Relaxed structures from a DFT study of Pt on Nb's site in LiNbO3 (R3c)

They can include metastable forms and reference structures, such as a clean host or a free molecule. Learned potentials proposed many of the starting structures, and made any amorphous part.

A periodic cell (Li16Nb15O48Pt, charge -4, net moment 3 μB), relaxed in HSE06 with forces of up to 0.10 eV/Å left:
80
Lattice="-5.1376 -8.8986 0 -10.2753 0 0 -5.1376 -2.9662 -9.2559" pbc="T T T"
Li -5.135 -2.978 -9.177
Nb -17.946 -10.355 -8.568
Nb -12.869 -10.408 -8.615
Nb -15.411 -5.983 -8.573
Nb -10.251 -5.981 -8.59
O -9.303 -10.459 -7.763
O -14.679 -4.509 -7.781
O -6.833 -2.855 -7.768
O -14.527 -10.572 -7.664
O -17.293 -8.838 -7.671
O -14.427 -7.294 -7.667
O -9.281 -7.276 -7.652
O -6.783 -6.156 -7.667
O -11.843 -2.797 -7.661
O -12.252 -8.871 -7.625
O -11.919 -6.127 -7.643
O -9.656 -4.437 -7.613
Li -15.393 -8.919 -6.968
Li -10.331 -9 -6.918
Li -7.637 -4.469 -6.917
Li -12.876 -4.399 -6.945
Pt -5.143 -2.975 -6.378
Nb -12.793 -7.398 -6.284
Nb -10.227 -2.995 -6.275
Nb -7.724 -7.426 -6.228
O -8.394 -5.941 -5.352
O -16.042 -10.347 -5.333
O -10.992 -10.162 -5.27
O -8.674 -8.756 -5.34
O -13.853 -8.677 -5.297
O -16.359 -7.623 -5.332
O -11.204 -7.564 -5.344
O -13.508 -5.899 -5.338
O -6.25 -4.455 -5.27
O -11.213 -4.261 -5.305
O -13.594 -3.183 -5.273
O -8.617 -3.147 -5.342
Li -12.832 -10.369 -4.687
Li -15.411 -5.94 -4.676
Li -12.83 -1.511 -4.667
Li -10.27 -5.918 -4.579
Nb -10.334 -9 -3.963
Nb -15.387 -8.944 -3.974
Nb -12.906 -4.392 -4.027
Nb -7.588 -4.441 -3.961
O -9.635 -7.369 -3.07
O -11.822 -5.771 -3.063
O -9.341 -4.674 -3.076
O -11.937 -9.08 -2.961
O -6.775 -9.104 -3.022
O -14.807 -7.408 -2.984
O -6.729 -5.793 -2.958
O -4.234 -4.655 -3.001
O -7.035 -2.912 -3.011
O -9.274 -1.337 -3.028
O -4.15 -1.335 -3.012
O -12.219 -2.942 -2.938
Li -12.818 -7.372 -2.351
Li -10.272 -3.053 -2.357
Li -7.763 -7.423 -2.345
Li -5.111 -2.978 -2.333
Nb -10.281 -5.943 -1.749
Nb -5.105 -5.948 -1.65
Nb -2.517 -1.481 -1.655
Nb -7.71 -1.485 -1.598
O -8.387 -8.846 -0.756
O -11.281 -7.245 -0.763
O -8.652 -6.151 -0.764
O -13.735 -6.123 -0.754
O -10.893 -4.403 -0.771
O -8.682 -2.841 -0.752
O -13.492 -8.881 -0.702
O -6.13 -7.205 -0.659
O -5.773 -4.409 -0.689
O -3.576 -2.749 -0.664
O -11.196 -1.681 -0.71
O -6.08 -1.686 -0.697
Li -10.278 -8.876 -0.052
Li -12.8 -4.44 -0.069
Li -7.706 -4.509 -0.05

A periodic cell (Li16Nb15O48Pt, charge -5), relaxed in HSE06 with forces of up to 0.13 eV/Å left:
80
Lattice="-5.1376 -8.8986 0 -10.2753 0 0 -5.1376 -2.9662 -9.2559" pbc="T T T"
Li -15.386 -3.084 -9.166
Nb -12.803 -10.448 -8.621
Nb -15.388 -6.062 -8.634
Nb -10.246 -6.002 -8.626
Nb -17.984 -10.386 -8.539
O -14.511 -4.65 -8.027
O -14.501 -10.603 -7.651
O -17.314 -8.875 -7.652
O -14.43 -7.361 -7.689
O -9.27 -7.295 -7.658
O -6.772 -6.163 -7.663
O -11.933 -6.147 -7.666
O -11.849 -2.809 -7.667
O -9.296 -10.613 -7.6
O -12.249 -8.882 -7.597
O -9.678 -4.46 -7.573
O -6.72 -2.832 -7.643
Li -15.377 -8.948 -6.97
Li -12.892 -4.439 -6.986
Li -10.327 -9.029 -6.884
Li -7.617 -4.488 -6.93
Pt -5.146 -3.025 -6.375
Nb -12.76 -7.397 -6.303
Nb -10.192 -2.984 -6.314
Nb -7.723 -7.405 -6.244
O -13.527 -5.882 -5.372
O -8.353 -5.897 -5.363
O -16.058 -10.329 -5.343
O -8.689 -8.723 -5.335
O -13.865 -8.638 -5.272
O -16.365 -7.6 -5.335
O -11.184 -7.424 -5.326
O -6.176 -4.354 -5.273
O -11.262 -4.195 -5.273
O -13.781 -3.209 -5.257
O -8.611 -3.149 -5.334
O -11.161 -9.914 -5.228
Li -12.897 -10.329 -4.66
Li -15.39 -5.918 -4.7
Li -12.885 -1.521 -4.686
Li -10.243 -5.846 -4.583
Nb -12.884 -4.423 -4.074
Nb -15.397 -8.949 -4.015
Nb -10.379 -8.943 -3.954
Nb -7.587 -4.411 -3.961
O -9.608 -7.288 -3.055
O -9.31 -4.64 -3.088
O -6.795 -9.096 -3.024
O -14.841 -7.415 -2.95
O -11.848 -5.769 -3.043
O -6.736 -5.776 -2.974
O -4.216 -4.689 -2.97
O -12.264 -2.932 -2.968
O -7.002 -2.884 -3.039
O -9.258 -1.326 -3.05
O -4.176 -1.306 -3.019
O -11.934 -9.021 -2.868
Li -10.29 -3.048 -2.392
Li -5.08 -2.98 -2.351
Li -12.845 -7.368 -2.317
Li -7.744 -7.421 -2.341
Nb -10.268 -5.982 -1.729
Nb -5.084 -5.95 -1.686
Nb -2.512 -1.481 -1.708
Nb -7.718 -1.49 -1.598
O -8.659 -2.925 -0.872
O -10.928 -4.412 -0.824
O -13.511 -8.888 -0.682
O -8.356 -8.842 -0.705
O -11.272 -7.244 -0.714
O -13.75 -6.167 -0.692
O -8.657 -6.15 -0.724
O -5.774 -4.41 -0.691
O -3.597 -2.728 -0.657
O -11.202 -1.712 -0.748
O -6.094 -1.681 -0.684
O -6.13 -7.196 -0.616
Li -12.818 -4.438 -0.075
Li -10.254 -8.888 -0.04
Li -7.677 -4.529 -0.039

A periodic cell (Li16Nb15O48Pt, charge -3), relaxed in HSE06 with forces of up to 0.16 eV/Å left:
80
Lattice="-5.1376 -8.8986 0 -10.2753 0 0 -5.1376 -2.9662 -9.2559" pbc="T T T"
Li -10.19 -11.781 -9.154
Nb -17.889 -10.293 -8.616
Nb -12.84 -10.371 -8.53
Nb -15.409 -5.921 -8.523
Nb -10.271 -5.93 -8.511
O -9.27 -10.239 -8.011
O -14.488 -10.581 -7.655
O -17.251 -8.784 -7.686
O -12.217 -8.834 -7.661
O -9.28 -7.253 -7.654
O -6.778 -6.126 -7.658
O -14.409 -7.249 -7.645
O -11.906 -6.121 -7.632
O -14.768 -4.427 -7.62
O -9.611 -4.417 -7.642
O -11.828 -2.776 -7.644
O -6.711 -2.726 -7.59
Li -10.287 -9.005 -6.928
Li -15.404 -8.889 -6.948
Li -7.606 -4.422 -6.857
Li -12.886 -4.336 -6.907
Pt -5.094 -2.94 -6.363
Nb -12.851 -7.406 -6.209
Nb -7.728 -7.423 -6.206
Nb -10.291 -2.973 -6.227
O -8.671 -8.78 -5.354
O -11.276 -4.283 -5.35
O -16.056 -10.345 -5.328
O -10.877 -10.291 -5.265
O -13.841 -8.746 -5.337
O -16.359 -7.645 -5.312
O -11.227 -7.614 -5.335
O -8.501 -6.007 -5.324
O -13.509 -5.923 -5.321
O -13.714 -3.2 -5.264
O -8.666 -3.177 -5.324
O -6.393 -4.691 -5.232
Li -12.871 -1.515 -4.671
Li -7.644 -1.539 -4.683
Li -15.426 -5.973 -4.614
Li -10.335 -5.938 -4.562
Nb -10.306 -9.001 -3.957
Nb -12.926 -4.359 -3.951
Nb -15.417 -8.914 -3.903
Nb -7.611 -4.498 -3.942
O -11.872 -5.735 -3.067
O -9.42 -4.707 -3.054
O -11.937 -9.119 -3.012
O -6.773 -9.108 -3.006
O -14.782 -7.393 -3.032
O -9.652 -7.408 -3.047
O -4.267 -4.651 -3.036
O -12.191 -2.915 -2.97
O -7.063 -2.929 -3.006
O -9.301 -1.332 -3.01
O -4.124 -1.317 -2.973
O -6.753 -5.811 -2.867
Li -12.794 -7.362 -2.351
Li -7.766 -7.421 -2.298
Li -10.256 -3.031 -2.329
Li -5.15 -2.965 -2.328
Nb -10.253 -5.893 -1.715
Nb -5.138 -5.928 -1.579
Nb -7.69 -1.488 -1.605
Nb -2.551 -1.486 -1.576
O -13.693 -6.056 -0.867
O -11.275 -7.251 -0.817
O -13.455 -8.875 -0.73
O -8.333 -8.86 -0.688
O -6.111 -7.253 -0.679
O -8.652 -6.159 -0.713
O -10.882 -4.387 -0.721
O -5.763 -4.404 -0.679
O -8.699 -2.792 -0.692
O -3.555 -2.791 -0.69
O -11.202 -1.654 -0.671
O -6.058 -1.7 -0.697
Li -10.284 -8.857 -0.029
Li -7.725 -4.471 -0.015
Li -12.786 -4.434 -0.032

A periodic cell (Li16Nb15O48Pt, charge -4, net moment 1 μB), relaxed in HSE06 with forces of up to 0.13 eV/Å left:
80
Lattice="-5.1376 -8.8986 0 -10.2753 0 0 -5.1376 -2.9662 -9.2559" pbc="T T T"
Li -15.375 -3.092 -9.165
Nb -12.813 -10.427 -8.587
Nb -15.384 -6.066 -8.633
Nb -10.257 -5.984 -8.591
Nb -17.98 -10.39 -8.54
O -14.518 -4.647 -8.03
O -14.493 -10.597 -7.653
O -17.319 -8.872 -7.658
O -14.415 -7.362 -7.69
O -9.281 -7.284 -7.657
O -6.77 -6.167 -7.664
O -11.927 -6.141 -7.665
O -11.835 -2.808 -7.668
O -9.289 -10.62 -7.599
O -12.228 -8.879 -7.625
O -9.657 -4.452 -7.601
O -6.721 -2.814 -7.637
Li -15.387 -8.937 -6.976
Li -12.903 -4.427 -6.987
Li -10.312 -9.032 -6.877
Li -7.605 -4.49 -6.925
Pt -5.143 -3.025 -6.374
Nb -12.787 -7.394 -6.268
Nb -10.218 -2.981 -6.283
Nb -7.714 -7.407 -6.243
O -13.534 -5.896 -5.365
O -8.347 -5.896 -5.365
O -16.057 -10.341 -5.341
O -13.86 -8.664 -5.295
O -8.691 -8.718 -5.34
O -16.357 -7.611 -5.334
O -11.202 -7.424 -5.326
O -6.181 -4.345 -5.276
O -11.258 -4.224 -5.304
O -13.774 -3.228 -5.261
O -8.627 -3.147 -5.336
O -11.152 -9.913 -5.235
Li -12.887 -10.341 -4.657
Li -15.407 -5.911 -4.706
Li -2.631 -1.517 -4.694
Li -10.235 -5.858 -4.581
Nb -15.408 -8.931 -3.98
Nb -10.374 -8.947 -3.953
Nb -12.894 -4.405 -4.032
Nb -7.586 -4.417 -3.961
O -9.614 -7.287 -3.059
O -9.309 -4.645 -3.09
O -6.788 -9.087 -3.021
O -14.818 -7.407 -2.975
O -11.858 -5.759 -3.05
O -6.722 -5.777 -2.975
O -4.212 -4.679 -2.97
O -12.239 -2.925 -2.991
O -7.012 -2.883 -3.044
O -9.269 -1.316 -3.049
O -4.161 -1.311 -3.023
O -11.93 -9.028 -2.871
Li -10.274 -3.049 -2.383
Li -5.094 -2.969 -2.361
Li -12.835 -7.37 -2.315
Li -7.751 -7.41 -2.348
Nb -10.261 -5.981 -1.727
Nb -5.106 -5.95 -1.653
Nb -2.536 -1.481 -1.673
Nb -7.71 -1.492 -1.597
O -8.665 -2.919 -0.876
O -10.923 -4.411 -0.828
O -13.504 -8.886 -0.685
O -8.354 -8.855 -0.701
O -11.275 -7.238 -0.72
O -13.765 -6.164 -0.693
O -8.65 -6.162 -0.725
O -5.773 -4.422 -0.689
O -3.591 -2.754 -0.68
O -11.217 -1.709 -0.75
O -6.086 -1.693 -0.685
O -6.125 -7.222 -0.644
Li -12.809 -4.447 -0.069
Li -10.269 -8.882 -0.046
Li -7.691 -4.521 -0.046

A periodic cell (Li16Nb15O48Pt, charge +5), relaxed in DD-RSH-CAM with forces of up to 0.22 eV/Å left:
80
Lattice="-5.1376 -8.8986 0 -10.2753 0 0 -5.1376 -2.9662 -9.2559" pbc="T T T"
Nb -17.847 -10.354 -8.64
Nb -12.92 -10.277 -8.622
Nb -15.454 -6.027 -8.612
Nb -10.277 -5.931 -8.578
O -14.443 -10.666 -7.656
O -17.422 -8.864 -7.654
O -14.38 -7.169 -7.656
O -9.198 -7.158 -7.671
O -11.877 -6.267 -7.673
O -9.765 -4.39 -7.67
O -12.183 -8.966 -7.567
O -6.694 -6.074 -7.568
O -14.738 -4.324 -7.588
O -11.959 -2.76 -7.562
O -9.44 -10.608 -7.548
O -6.671 -2.876 -7.52
Li -10.239 -8.709 -7.046
Li -12.7 -4.576 -7.031
Li -7.905 -4.519 -7.019
Li -15.409 -8.888 -6.855
Pt -5.12 -2.988 -6.475
Nb -12.84 -7.419 -6.206
Nb -7.708 -7.416 -6.21
Nb -10.29 -2.953 -6.215
O -10.976 -10.563 -5.406
O -13.88 -8.681 -5.351
O -8.793 -8.691 -5.361
O -13.403 -5.861 -5.352
O -5.905 -4.277 -5.422
O -8.654 -3.271 -5.361
O -13.888 -3.031 -5.412
O -15.998 -10.336 -5.347
O -16.382 -7.678 -5.34
O -11.216 -7.702 -5.303
O -8.274 -5.861 -5.321
O -11.355 -4.228 -5.315
Li -10.279 -5.921 -4.814
Li -7.669 -10.248 -4.605
Li -15.305 -6.043 -4.597
Li -7.854 -1.512 -4.584
Nb -15.413 -8.899 -3.911
Nb -12.781 -4.511 -3.853
Nb -7.798 -4.473 -3.856
Nb -10.237 -8.786 -3.84
O -4.208 -4.689 -3.103
O -7.071 -2.922 -3.136
O -4.12 -1.294 -3.094
O -6.759 -9.166 -3.035
O -11.86 -9.126 -3.032
O -14.831 -7.369 -3.03
O -6.731 -5.722 -3.018
O -12.239 -2.965 -3.014
O -9.236 -1.276 -3.039
O -9.605 -7.339 -2.924
O -11.837 -5.789 -2.925
O -9.375 -4.647 -2.927
Li -12.93 -7.463 -2.403
Li -7.618 -7.477 -2.394
Li -5.137 -2.968 -2.402
Li -10.257 -2.858 -2.386
Nb -10.277 -5.901 -1.589
Nb -5.163 -5.921 -1.604
Nb -7.693 -1.466 -1.605
Nb -2.569 -1.504 -1.605
O -8.271 -8.869 -0.688
O -13.449 -8.844 -0.72
O -6.159 -7.229 -0.69
O -13.829 -6.203 -0.68
O -5.749 -4.413 -0.734
O -3.593 -2.769 -0.731
O -8.735 -2.737 -0.715
O -11.217 -1.714 -0.691
O -6.09 -1.724 -0.726
O -11.232 -7.246 -0.627
O -8.666 -6.1 -0.608
O -10.94 -4.436 -0.622
Li -15.401 -8.899 -0.48
Li -2.704 -4.467 -0.018
Li -7.666 -4.308 -0.017
Li -5.038 -0.108 -0.029

A periodic cell (Li16Nb15O48Pt, charge +5), relaxed in DD-RSH-CAM with forces of up to 0.17 eV/Å left:
80
Lattice="-5.1376 -8.8986 0 -10.2753 0 0 -5.1376 -2.9662 -9.2559" pbc="T T T"
Li -7.884 -7.466 -9.254
Li -12.803 -7.234 -9.252
Li -10.145 -3.087 -9.25
Nb -17.762 -10.368 -8.698
Nb -12.958 -10.196 -8.694
Nb -15.515 -6.127 -8.695
Nb -10.272 -5.93 -8.571
O -14.424 -10.662 -7.669
O -17.422 -8.876 -7.666
O -14.388 -7.166 -7.665
O -9.205 -7.159 -7.658
O -11.871 -6.253 -7.662
O -9.748 -4.397 -7.655
O -12.209 -8.942 -7.6
O -6.705 -6.099 -7.6
O -11.91 -2.754 -7.603
O -9.461 -10.474 -7.482
O -14.613 -4.365 -7.48
O -6.745 -2.955 -7.484
Li -10.298 -8.631 -7.021
Li -12.595 -4.564 -7.02
Li -7.927 -4.598 -7.009
Li -15.41 -8.897 -6.85
Pt -5.136 -2.966 -6.385
Nb -12.861 -7.413 -6.217
Nb -7.7 -7.429 -6.218
Nb -10.271 -2.948 -6.217
O -13.883 -8.691 -5.354
O -11.061 -10.495 -5.257
O -16.003 -10.332 -5.35
O -8.767 -8.681 -5.347
O -16.365 -7.676 -5.345
O -11.218 -7.722 -5.335
O -13.411 -5.87 -5.342
O -8.253 -5.85 -5.341
O -5.93 -4.33 -5.256
O -11.363 -4.226 -5.345
O -8.656 -3.253 -5.341
O -13.837 -2.969 -5.252
Li -10.276 -5.93 -4.96
Li -7.661 -10.234 -4.579
Li -15.303 -6.04 -4.576
Li -7.85 -1.515 -4.574
Nb -15.411 -8.896 -3.943
Nb -10.25 -8.827 -3.85
Nb -12.793 -4.501 -3.849
Nb -7.781 -4.464 -3.85
O -4.189 -4.693 -3.069
O -7.101 -2.93 -3.067
O -4.125 -1.287 -3.068
O -6.736 -9.18 -3.016
O -11.862 -9.109 -3.004
O -14.85 -7.38 -3.013
O -6.74 -5.721 -2.997
O -12.226 -2.977 -2.996
O -9.239 -1.248 -3.013
O -9.59 -7.342 -2.949
O -11.84 -5.82 -2.946
O -9.399 -4.637 -2.949
Li -12.955 -7.481 -2.445
Li -7.593 -7.485 -2.444
Li -10.27 -2.832 -2.435
Li -5.136 -2.967 -2.332
Nb -10.275 -5.931 -1.712
Nb -5.151 -5.914 -1.588
Nb -7.69 -1.481 -1.587
Nb -2.579 -1.498 -1.586
Li -15.416 -8.897 -0.901
O -13.469 -8.854 -0.688
O -8.276 -8.863 -0.698
O -11.193 -7.265 -0.662
O -6.156 -7.241 -0.693
O -13.821 -6.211 -0.686
O -8.67 -6.062 -0.653
O -10.971 -4.474 -0.657
O -5.748 -4.409 -0.717
O -3.592 -2.777 -0.721
O -8.749 -2.731 -0.696
O -11.212 -1.704 -0.683
O -6.085 -1.722 -0.711

A periodic cell (Li16Nb15O48Pt, charge +4, net moment 1 μB), relaxed in DD-RSH-CAM with forces of up to 0.13 eV/Å left:
80
Lattice="-5.1376 -8.8986 0 -10.2753 0 0 -5.1376 -2.9662 -9.2559" pbc="T T T"
Li -10.134 -3.084 -9.254
Li -7.786 -7.388 -9.213
Nb -17.758 -10.364 -8.712
Nb -12.968 -10.201 -8.699
Nb -10.283 -5.936 -8.569
Nb -15.407 -5.892 -8.51
O -14.435 -10.652 -7.675
O -17.426 -8.872 -7.663
O -14.379 -7.184 -7.654
O -9.221 -7.158 -7.651
O -11.887 -6.235 -7.673
O -9.754 -4.393 -7.666
O -12.209 -8.945 -7.6
O -6.719 -6.122 -7.618
O -14.744 -4.358 -7.612
O -11.932 -2.754 -7.599
O -9.473 -10.483 -7.503
O -6.795 -2.949 -7.487
Li -12.754 -4.543 -7.113
Li -10.295 -8.646 -7.001
Li -7.955 -4.6 -6.994
Li -15.4 -8.875 -6.873
Pt -5.164 -2.976 -6.408
Nb -12.864 -7.423 -6.218
Nb -7.69 -7.439 -6.224
Nb -10.291 -2.962 -6.212
O -8.664 -3.254 -5.353
O -11.04 -10.5 -5.257
O -16.009 -10.337 -5.348
O -13.874 -8.697 -5.345
O -8.758 -8.686 -5.349
O -16.359 -7.67 -5.349
O -11.21 -7.718 -5.346
O -13.402 -5.888 -5.325
O -8.251 -5.856 -5.344
O -5.948 -4.343 -5.266
O -11.351 -4.236 -5.33
O -13.84 -3.008 -5.293
Li -10.273 -5.956 -4.897
Li -7.68 -10.258 -4.581
Li -15.287 -6.028 -4.565
Li -7.837 -1.515 -4.593
Nb -15.42 -8.905 -3.929
Nb -12.792 -4.513 -3.851
Nb -7.784 -4.478 -3.859
Nb -10.238 -8.798 -3.844
O -4.194 -4.696 -3.073
O -7.091 -2.937 -3.085
O -4.12 -1.287 -3.063
O -6.757 -9.161 -3.034
O -11.873 -9.106 -3.019
O -14.844 -7.376 -3.02
O -9.606 -7.337 -2.972
O -6.751 -5.728 -2.983
O -9.392 -4.638 -2.962
O -12.241 -2.971 -3.012
O -9.25 -1.261 -3.018
O -11.844 -5.805 -2.927
Li -12.941 -7.501 -2.455
Li -7.659 -7.472 -2.455
Li -5.122 -2.973 -2.331
Li -10.279 -2.824 -2.292
Nb -5.146 -5.932 -1.579
Nb -10.309 -5.814 -1.63
Nb -7.668 -1.479 -1.62
Nb -2.587 -1.502 -1.602
Li -15.367 -8.956 -0.669
O -8.272 -8.861 -0.696
O -13.429 -8.832 -0.73
O -6.123 -7.256 -0.656
O -13.809 -6.19 -0.686
O -8.645 -6.068 -0.672
O -10.905 -4.422 -0.651
O -5.751 -4.419 -0.717
O -3.59 -2.776 -0.719
O -8.723 -2.719 -0.711
O -11.218 -1.726 -0.724
O -6.072 -1.725 -0.727
O -11.179 -7.247 -0.639
Li -7.697 -4.274 -0.008

A periodic cell (Li16Nb15O48Pt, charge +2, net moment 3 μB), relaxed in DD-RSH-CAM:
80
Lattice="-5.1376 -8.8986 0 -10.2753 0 0 -5.1376 -2.9662 -9.2559" pbc="T T T"
Nb -10.272 -5.93 -8.575
Nb -17.987 -10.37 -8.539
Nb -12.847 -10.39 -8.539
Nb -15.399 -5.93 -8.54
O -14.466 -10.646 -7.653
O -9.4 -10.559 -7.672
O -14.381 -7.208 -7.651
O -9.219 -7.176 -7.675
O -11.881 -6.235 -7.679
O -14.719 -4.385 -7.664
O -9.729 -4.399 -7.672
O -6.71 -2.862 -7.667
O -17.392 -8.851 -7.649
O -12.203 -8.937 -7.611
O -6.713 -6.108 -7.618
O -11.911 -2.762 -7.615
Li -10.213 -8.78 -7.061
Li -12.761 -4.564 -7.059
Li -7.84 -4.46 -7.052
Li -15.41 -8.898 -6.935
Pt -5.137 -2.966 -6.491
Nb -12.844 -7.432 -6.224
Nb -7.689 -7.403 -6.226
Nb -10.295 -2.953 -6.225
O -16.022 -10.338 -5.351
O -13.866 -8.706 -5.351
O -8.749 -8.662 -5.352
O -13.407 -5.892 -5.352
O -11.011 -10.482 -5.345
O -16.361 -7.651 -5.342
O -11.209 -7.715 -5.339
O -8.265 -5.842 -5.349
O -5.966 -4.294 -5.341
O -11.362 -4.236 -5.349
O -8.679 -3.243 -5.346
O -13.848 -3.018 -5.34
Li -10.27 -5.928 -4.708
Li -7.681 -10.269 -4.608
Li -15.329 -6 -4.612
Li -7.809 -1.515 -4.61
Nb -15.41 -8.896 -3.909
Nb -10.235 -8.808 -3.861
Nb -12.784 -4.525 -3.86
Nb -7.805 -4.461 -3.858
O -4.199 -4.68 -3.093
O -7.089 -2.931 -3.086
O -4.13 -1.299 -3.09
O -11.868 -9.126 -3.04
O -6.763 -9.144 -3.044
O -14.807 -7.375 -3.037
O -9.624 -7.349 -2.963
O -11.828 -5.788 -2.963
O -6.725 -5.72 -3.036
O -9.38 -4.664 -2.966
O -12.237 -2.964 -3.034
O -9.258 -1.288 -3.04
Li -5.135 -2.969 -2.358
Li -12.877 -7.453 -2.315
Li -7.653 -7.433 -2.324
Li -10.286 -2.916 -2.317
Nb -5.151 -5.925 -1.612
Nb -7.698 -1.473 -1.613
Nb -2.568 -1.493 -1.611
Nb -10.277 -5.931 -1.502
O -13.445 -8.85 -0.741
O -8.308 -8.88 -0.716
O -11.285 -7.229 -0.653
O -6.168 -7.217 -0.74
O -13.818 -6.165 -0.707
O -5.751 -4.408 -0.736
O -8.713 -2.754 -0.716
O -3.588 -2.776 -0.736
O -11.222 -1.728 -0.734
O -6.086 -1.716 -0.726
O -8.658 -6.154 -0.64
O -10.897 -4.417 -0.649
Li -15.412 -8.891 -0.191
Li -7.685 -4.41 -0.01
Li -2.605 -4.444 -0.007
Li -5.119 -0.031 -0.011

A periodic cell (Li16Nb15O48Pt, charge +1, net moment 2 μB), relaxed in DD-RSH-CAM with forces of up to 0.17 eV/Å left:
80
Lattice="-5.1376 -8.8986 0 -10.2753 0 0 -5.1376 -2.9662 -9.2559" pbc="T T T"
Nb -10.271 -5.953 -8.56
Nb -15.399 -5.925 -8.552
Nb -17.984 -10.363 -8.541
Nb -12.843 -10.372 -8.534
O -14.471 -10.644 -7.659
O -9.378 -10.544 -7.665
O -17.371 -8.845 -7.662
O -14.398 -7.206 -7.655
O -9.25 -7.199 -7.651
O -11.901 -6.203 -7.688
O -6.738 -6.116 -7.665
O -9.723 -4.406 -7.672
O -12.25 -8.881 -7.647
O -14.768 -4.389 -7.65
O -11.912 -2.761 -7.613
O -6.703 -2.802 -7.623
Li -12.796 -4.551 -7.068
Li -7.822 -4.45 -7.069
Li -15.399 -8.889 -6.942
Li -10.29 -8.884 -6.899
Pt -5.117 -2.902 -6.445
Nb -12.846 -7.397 -6.222
Nb -7.67 -7.4 -6.232
Nb -10.289 -2.958 -6.224
O -16.017 -10.334 -5.356
O -10.887 -10.274 -5.362
O -16.336 -7.636 -5.351
O -13.451 -5.843 -5.373
O -8.225 -5.818 -5.372
O -8.67 -3.229 -5.35
O -13.856 -8.688 -5.349
O -8.687 -8.629 -5.32
O -11.232 -7.616 -5.346
O -11.354 -4.232 -5.345
O -5.96 -4.205 -5.283
O -13.828 -2.968 -5.32
Li -10.249 -5.991 -4.656
Li -7.648 -1.508 -4.695
Li -7.657 -10.251 -4.593
Li -15.343 -5.974 -4.614
Nb -10.303 -8.967 -3.957
Nb -15.394 -8.906 -3.911
Nb -12.797 -4.522 -3.865
Nb -7.8 -4.463 -3.863
O -6.758 -9.151 -3.054
O -4.21 -4.674 -3.085
O -7.1 -2.949 -3.056
O -11.909 -9.145 -3.032
O -14.801 -7.378 -3.034
O -9.701 -7.392 -3.026
O -11.867 -5.791 -2.969
O -6.725 -5.73 -3.035
O -9.386 -4.685 -3.005
O -12.236 -2.972 -3.028
O -9.273 -1.295 -3.025
O -4.114 -1.307 -3.047
Li -7.725 -7.458 -2.372
Li -12.868 -7.469 -2.312
Li -10.293 -2.954 -2.292
Li -5.141 -2.975 -2.344
Nb -10.273 -6.002 -1.563
Nb -5.154 -5.938 -1.608
Nb -7.701 -1.477 -1.61
Nb -2.573 -1.498 -1.608
O -13.458 -8.864 -0.724
O -8.297 -8.896 -0.699
O -11.295 -7.262 -0.668
O -6.155 -7.229 -0.724
O -13.811 -6.168 -0.714
O -8.65 -6.199 -0.69
O -10.865 -4.462 -0.685
O -5.753 -4.42 -0.73
O -8.72 -2.766 -0.718
O -3.586 -2.787 -0.725
O -11.216 -1.739 -0.744
O -6.091 -1.723 -0.725
Li -15.414 -8.912 -0.127
Li -12.842 -4.451 -0.016
Li -7.707 -4.428 -0.008
Li -5.123 -0.039 -0.013

A periodic cell (Li16Nb15O48Pt, net moment 1 μB), relaxed in DD-RSH-CAM:
80
Lattice="-5.1376 -8.8986 0 -10.2753 0 0 -5.1376 -2.9662 -9.2559" pbc="T T T"
Nb -17.975 -10.363 -8.557
Nb -12.853 -10.371 -8.538
Nb -15.414 -5.934 -8.547
Nb -10.25 -5.939 -8.547
O -14.482 -10.629 -7.672
O -9.342 -10.586 -7.652
O -17.363 -8.856 -7.668
O -14.398 -7.212 -7.661
O -9.266 -7.228 -7.659
O -11.898 -6.194 -7.686
O -6.759 -6.175 -7.69
O -11.884 -2.778 -7.66
O -12.251 -8.882 -7.645
O -14.813 -4.417 -7.615
O -9.692 -4.423 -7.646
O -6.717 -2.788 -7.629
Li -12.803 -4.547 -7.088
Li -15.412 -8.88 -6.941
Li -10.29 -8.94 -6.894
Li -7.669 -4.459 -6.896
Pt -5.171 -2.921 -6.411
Nb -12.844 -7.391 -6.223
Nb -7.702 -7.419 -6.228
Nb -10.301 -2.947 -6.23
O -16.039 -10.321 -5.367
O -10.936 -10.277 -5.355
O -13.863 -8.683 -5.351
O -8.307 -5.892 -5.375
O -13.462 -5.845 -5.377
O -11.395 -4.206 -5.363
O -8.707 -8.693 -5.339
O -16.358 -7.632 -5.346
O -11.24 -7.609 -5.338
O -6.205 -4.215 -5.319
O -8.728 -3.193 -5.314
O -13.902 -3.016 -5.266
Li -12.806 -10.394 -4.688
Li -5.144 -5.837 -4.708
Li -7.672 -10.272 -4.599
Li -10.18 -5.961 -4.595
Nb -10.304 -8.977 -3.952
Nb -7.625 -4.434 -3.957
Nb -15.392 -8.889 -3.913
Nb -12.803 -4.513 -3.874
O -6.764 -9.151 -3.055
O -9.321 -4.743 -3.061
O -4.19 -4.681 -3.058
O -11.913 -9.142 -3.026
O -14.791 -7.396 -3.009
O -9.682 -7.422 -3.029
O -11.85 -5.784 -2.998
O -6.682 -5.754 -3.032
O -12.23 -2.965 -3.025
O -7.114 -2.936 -3.001
O -9.276 -1.291 -3.032
O -4.123 -1.322 -3.044
Li -7.722 -7.442 -2.388
Li -12.825 -7.454 -2.279
Li -10.232 -3.016 -2.345
Li -5.133 -2.983 -2.329
Nb -10.216 -5.952 -1.625
Nb -5.149 -5.94 -1.603
Nb -7.699 -1.475 -1.6
Nb -2.562 -1.491 -1.604
O -13.461 -8.851 -0.728
O -8.303 -8.883 -0.711
O -11.281 -7.213 -0.709
O -6.142 -7.229 -0.705
O -13.798 -6.162 -0.714
O -8.622 -6.185 -0.703
O -10.838 -4.431 -0.73
O -5.745 -4.417 -0.733
O -3.58 -2.781 -0.72
O -8.719 -2.748 -0.7
O -11.221 -1.716 -0.722
O -6.087 -1.71 -0.711
Li -15.397 -8.895 -0.071
Li -10.276 -8.894 -0.032
Li -12.816 -4.46 -0.012
Li -7.696 -4.418 -0.007
